TcCrFe2O6 (#1)
functional: r2SCAN+U
maximum on-site magnetic moment: 3.84 μ_B
saturation magnetization: 0.56 T
magnetic energy difference ΔE = E_other − EFM (lowest-energy other order): -114.7 meV per magnetic atom

thallium iodide (#225)
functional: DFT-HSE06
calculated smallest direct band-gap energy Eg,dir: 2.59 eV
experiment: TlI (Cmcm): band gap 2.79 eV

NaMn2F6 (R3)
functional: r2SCAN+U
calculated bandgap energy: 0.71 eV

Fe5Li3S8 (#6)
functional: DFT-r2SCAN
ΔHf: -0.79 eV/atom

ZnCuNaTe2 (#156)
functional: DFT-r2SCAN
ΔHf: -0.55 eV/atom

MgSr2Ge2O7 (#15)
functional: DFT-r2SCAN
mean atomic volume: 13.1 Å^3/atom

ThI3Cl (P21/c)
functional: DFT-HSE06
calculated bandgap energy: 3.17 eV

ZrY2O2S2 (#194)
functional: DFT-r2SCAN
calculated smallest direct band-gap energy Eg,dir: 0.50 eV

CuKSe (#62)
functional: DFT-PBE
ΔHf: -0.70 eV/atom

AuGa2 (Fm-3m)
functional: DFT-PBE
mean atomic volume: 20.0 Å^3/atom
experiment: volume 18.57 Å³/atom (diffraction)

Zn3Sm (#194)
functional: DFT-PBE
theoretical density: 7.32 g/cm³
decomposition energy (negative if stable): 36 meV/atom
density of states at the Fermi energy: 0.58 per eV per atom

MnCa2Sb2 (#72)
functional: DFT-r2SCAN
ΔHf: -0.97 eV/atom